r²SCAN predicts that Fe3Al2VO8 (C2/m) has a largest single-site spin moment (m_max) of 3.840 Bohr magnetons.

GGA-PBE predicts that V3Re2B (P4132) has a largest single-site spin moment (m_max) of 0.000 Bohr magnetons.

PBE+U predicts that trigonal Na₁₄MnFeO₉ (P3, no. 143) has a largest single-site spin moment (m_max) of 4.520 Bohr magnetons.

PBE+U gives hexagonal KNa₃EuSn₆ (P6₃/mmc, no. 194) a largest single-site spin moment (m_max) of 6.730 Bohr magnetons.

r²SCAN predicts that tetragonal K₂BaV₄O₁₂ (I-4, no. 82) has a largest single-site spin moment (m_max) of 0.000 Bohr magnetons.

HSE predicts that a 2D sheet of CoO₂ (in-plane uniaxial ε = +3.2%, ⊥ shortest lattice translation) has a largest single-site spin moment (m_max) of 1.119 Bohr magnetons.

HSE03 gives rhombohedral CoNi₂WO₆ (R3, no. 146) a largest single-site spin moment (m_max) of 2.665 Bohr magnetons.

GGA-PBEsol gives trigonal Mn₃Co₆Zn₂Sb (P-3m1, no. 164) a largest single-site spin moment (m_max) of 2.845 Bohr magnetons.

In the lab, unstrained MnO2 (P42/mnm) shows an ordered moment of 2.34 μB (for Mn). PW91 gives spinel MnO₂ (-2.25% (001) biaxial strain) a largest single-site spin moment (m_max) of 2.805 Bohr magnetons.

PBE+U predicts that NaGeVO4 (Pnma) has a largest single-site spin moment (m_max) of 1.890 Bohr magnetons.

BLYP+U predicts that monoclinic MnBiS₂Cl (C2/m, no. 12) (+3% (001) biaxial strain) has a largest single-site spin moment (m_max) of 4.599 Bohr magnetons.

PBE+U predicts that Li14Fe2O9 (P1) has a largest single-site spin moment (m_max) of 3.630 Bohr magnetons.

GGA-PBE gives EuZn2CSe (P3m1) a largest single-site spin moment (m_max) of 6.566 Bohr magnetons.

HSE predicts that monoclinic MgMnSeTe (Pm, no. 6) has a largest single-site spin moment (m_max) of 4.446 Bohr magnetons.

LDA gives cubic Cs₂TlFeF₆ (Fm-3m, no. 225) a largest single-site spin moment (m_max) of 4.068 Bohr magnetons.

r²SCAN predicts that orthorhombic Sr₂InMnO₅ (Ima2, no. 46) has a largest single-site spin moment (m_max) of 3.580 Bohr magnetons.